Computed values

Q: What does PBE give for Ru (space group Fm-3m)?
A: The average volume per atom is 14 Å3/atom.
Experiment gives Ru (P63/mmc) a volume of 13.57 Å³/atom (diffraction).

Q: What does PW91 give for HfZrTi2N4 (space group #65) (biaxial ε∥ = +1.5%, (001) plane)?
A: The average volume per atom is 11 Å3/atom.